{"compound": "cubic RhBiSe(001) surface", "space_group": "P213", "system": "slab thickness = 9.4 Å", "method": "MS1", "remark": "doubtful: the gap is so narrow that the bands may be crossed or inverted", "calculated minimum direct energy gap [eV]": 0.271}
{"compound": "rhombohedral InSbTe2(10-10) surface", "space_group": "R-3m", "system": "slab thickness = 7.7 Å", "method": "DFT-HSE06", "calculated minimum direct energy gap [eV]": 0.592}
{"compound": "rhombohedral Bi2S2Te", "space_group": "R3m", "system": "free-standing 2D crystal, 1L", "method": "sX-LDA", "calculated minimum direct energy gap [eV]": 1.454}
{"compound": "monoclinic ScCuSSe", "space_group": "C2/m", "method": "DFT-r2SCAN", "calculated minimum direct energy gap [eV]": 1.111}
{"compound": "Tl2HfBr2I4", "space_group": "C2/m", "method": "DFT-HSE06", "calculated minimum direct energy gap [eV]": 3.088}
{"compound": "hexagonal CsZnAs", "space_group": "P-6m2", "method": "DFT-HSE06", "calculated minimum direct energy gap [eV]": 1.056, "hole conductivity effective mass (directional harmonic mean) [mₑ]": 0.199}
{"compound": "orthorhombic InAl2AsSb2(010) surface", "space_group": "Imm2", "system": "slab thickness = 12.9 Å", "method": "DFT-PBEsol", "calculated minimum direct energy gap [eV]": 1.057}
{"compound": "scheelite scandium vanadate(001) surface", "system": "slab thickness = 5.3 Å", "method": "HISS", "calculated minimum direct energy gap [eV]": 5.507, "experimental value": "bulk ScVO4 (I41/amd): optical gap = 3.49 eV (77 K, lowest band of the luminescence excitation spectrum)"}
{"compound": "monoclinic ordered Cd0.6Zn0.4Te", "space_group": "Cm", "method": "DFT-HSE06", "calculated minimum direct energy gap [eV]": 1.670, "experimental value": "Cd0.6Zn0.4Te (alloy, F-43m): band gap = 1.84 eV (film, 4.5 K, exciton photoluminescence plus binding energy)"}
{"compound": "Ba2GeO2Te2", "space_group": "P21/m", "system": "(010) surface, 12.8 Å film", "method": "DFT-HSE06", "calculated minimum direct energy gap [eV]": 2.146}
{"compound": "KNaPdS2", "space_group": "Cmc21", "system": "(010) surface, 11.0 Å film", "method": "DFT-HSE06", "calculated minimum direct energy gap [eV]": 1.735}
{"compound": "monoclinic BaSn2Te3", "space_group": "C2/c", "method": "DFT-r2SCAN", "calculated minimum direct energy gap [eV]": 1.179}
{"compound": "Ga2AlPAs2", "space_group": "Imm2", "system": "(010) surface, 11.9 Å film", "method": "DFT (LDA)", "calculated minimum direct energy gap [eV]": 1.451}
{"compound": "monoclinic ordered Hf0.5Ti0.5S2", "space_group": "P21", "method": "DFT-HSE06", "calculated minimum direct energy gap [eV]": 1.480}
{"compound": "orthorhombic gallium tantalate (GaTaO4)", "space_group": "Pna21", "method": "HSE12", "calculated minimum direct energy gap [eV]": 5.430}
{"compound": "monoclinic Ba2HgO2Br2", "space_group": "C2/m", "method": "DFT-PBEsol", "calculated minimum direct energy gap [eV]": 3.712}
{"compound": "KIrSe2", "space_group": "R-3m", "system": "(11-20) surface, 11.6 Å film", "method": "DFT-HSE06", "calculated minimum direct energy gap [eV]": 1.211}
{"compound": "orthorhombic AgInHfS3(010) surface", "space_group": "Cmcm", "system": "slab thickness = 22.5 Å", "method": "DFT-r2SCAN", "calculated minimum direct energy gap [eV]": 0.771}
{"compound": "hexagonal yttrium fluoroselenide (YSeF)", "space_group": "P63/mmc", "system": "(11-20)-oriented surface, slab thickness = 9.9 Å", "method": "rev-vdW-DF2", "calculated minimum direct energy gap [eV]": 2.245}
{"compound": "CaZrO3", "space_group": "R3c", "system": "(11-20) surface, 5.6 Å film", "method": "DFT-HSE06", "calculated minimum direct energy gap [eV]": 4.888}
{"compound": "orthorhombic CaSn2O3", "space_group": "Pnma", "system": "free-standing 2D crystal, 1L", "method": "r²SCAN+D3(BJ)", "calculated minimum direct energy gap [eV]": 2.514}
{"compound": "orthorhombic caesium tetrafluoroborate (CsBF4)", "space_group": "Pnma", "system": "(001)-oriented surface, slab thickness = 11.5 Å", "method": "DFT-HSE06", "calculated minimum direct energy gap [eV]": 9.310}
{"compound": "cubic caesium hexafluorotitanate (Cs2TiF6)", "space_group": "Fm-3m", "system": "(110)-oriented surface, slab thickness = 12.7 Å", "method": "DFT-r2SCAN", "calculated minimum direct energy gap [eV]": 5.372}
{"compound": "monoclinic ZrSnSSe3", "space_group": "Pm", "system": "free-standing 2D crystal, number of layers: 2", "method": "DFT-r2SCAN", "calculated minimum direct energy gap [eV]": 1.257}